Task: estimate the DFT-PBEsol result for cubic TaErBa$_{2}$O$_{6}$ (space group Fm$\bar{3}$m).
Answer: mean atomic volume 15 Å^3/atom

Task: estimate the WC result for wurtzite BeO (space group P63mc).
Answer: mean atomic volume 7 Å^3/atom
Measurements on BeO (P63mc) find a volume of 6.90 Å³/atom (diffraction).